First-principles data

Compound; Symmetry; System; Theory; Remark; Result; measured
Y4Se3O4; Amm2, orthorhombic; cell parameters taken from La4Se3O4; DFT (PBEsol); doubtful: the k-mesh, or the interpolation on it, may be too coarse; calculated direct band gap 0.400 eV; -
PdSn2; Fm-3m, cubic; uniaxial [001] strain of -3%; PET-OMAD-S (machine-learned potential); without LO-TO splitting; highest-frequency Γ mode without LO–TO splitting 146 cm-1; -
Ge3Se4O2; P1; +2.4% biaxial strain in the (010) plane; DFT (PBEsol); without LO-TO splitting; highest-frequency Γ mode without LO–TO splitting 744 cm-1; -
Ba4P2FBr; P2/m; -; DFT (PBEsol); -; θD^el 182.0 K; -
PtPdNi2Si2; P3m1, trigonal; -; AM05; doubtful: it relaxed to a cell whose proportions differ from the given one's by over 8%; D(E) averaged from about 0.2 eV below to about 0.2 eV above EF 0.500 states/eV per atom; -
Sn3WS2Se3; P3m1, trigonal; -; rVV10; -; "shear modulus (VRH average) 15.67 GPa; Young's modulus E in the Hill approximation 40.73 GPa; C11 83.74 GPa; C12 31.31 GPa; C13 17.86 GPa; C33 36.07 GPa"; -
PbPdPt2O6; Cmmm; -; LDA (VWN); -; D(E) averaged from about 0.2 eV below to about 0.2 eV above EF 0.433 states/eV per atom; -
ordered Ga0.6Al0.4As; I-4m2, tetragonal; -; PET-OMat-S (machine-learned potential); -; "mean κ_lat (T = 300 K) 25.50 W/mK; lattice thermal conductivity perpendicular to the c axis at 300 K 29.16 W/mK; mean phonon thermal conductivity κph at 300 K, excluding phonon-isotope scattering 25.85 W/mK"; -
Fe2Co4NiPtB4; Amm2, orthorhombic; -; hybrid DFT (HSE06); -; magnetic moment per atom 1.04 Bohr magnetons per atom; -
HgZn3Te4; P3m1; -; DFT (PBEsol); -; atomic volume 29.5 Å³/atom; -
monoclinic Cu2GeS3; Cc; -; DFT (r2SCAN); -; lowest zone-center optical phonon frequency (negative if imaginary) 67.63 cm-1; -
YSc2AlO6; R3, rhombohedral; -; r²SCAN+D3(BJ)-ATM; -; "mean high-frequency relative permittivity 3.823; static refractive index n(0) averaged over directions 1.955; refractive index difference ne − no -0.058"; -
Y2IrCuC; P4/mmm, tetragonal; -; DFT (r2SCAN); -; E_f -0.57 eV per atom; -
ZrTiTe4; P2/m; +3.6% shear strain between [010] and [100]; HSE06+D3(BJ); without LO-TO splitting; highest-frequency Γ mode without LO–TO splitting 284 cm-1; -
Cd3S2Se; Immm, orthorhombic; at 0.5 GPa; DFT (PBEsol); -; atomic volume 20.4 Å³/atom; -
Bi2ScAlO6; R3, rhombohedral; -; DFT (r2SCAN); -; "a-axis length 5.562 Å; unit cell dimension c 13.91 Å; ρ 7.830 g/cc; average nearest-neighbor distance 2.008 Å; distance from aluminum to the closest atom in its first coordination shell 1.892 Å; longest Al–X distance (X = first-shell neighbor) 1.975 Å"; -
NbRhNi2; P4/mmm, tetragonal; -; DFT (PBEsol); without LO-TO splitting; highest-frequency Γ mode without LO–TO splitting 249 cm-1; -
Zn3Cd2In2S8; F222; -3.6% biaxial strain in the (001) plane; PET-OMat-S+D3(BJ) (machine-learned potential); -; lowest zone-center optical phonon frequency (negative if imaginary) 34.66 cm-1; -
HRhS2; Pmn21; -; HSE06+D3(BJ); -; lowest zone-center optical phonon frequency (negative if imaginary) 105.7 cm-1; -
NbRuFe4; F-43m; -; DFT (PBEsol); -; atomic volume 12.0 Å³/atom; -
PtAg; P-3m1, trigonal; -; DFT (r2SCAN); -; "in-plane ρ0 × λ (⊥ c) 6.997 10⁻¹⁶ Ω m²; out-of-plane (c-axis) ρλ product 16.23 10⁻¹⁶ Ω m²"; -
ordered Cd0.5Zn0.5Se; R3m, rhombohedral; -2% biaxial strain parallel to (0001); DD-RSH-CAM; -; calculated direct band gap 1.905 eV; unstrained Cd0.5Zn0.5Se (alloy, F-43m): band gap 2.1 eV (experimental value quoted from Adachi's 2009 compilation)
NaH2N; C2, monoclinic; -; WC; -; calculated direct band gap 1.880 eV; -
W; Pm-3n, cubic; -1.5% biaxial strain parallel to (001); AM05; -; "D(E) averaged from about 0.2 eV below to about 0.2 eV above EF 0.308 states/eV per atom; ΔE vs. the undeformed cell 16.98 meV/atom; average in-plane stress (σxx + σyy)/2 (tensile > 0) -11.79 GPa"; -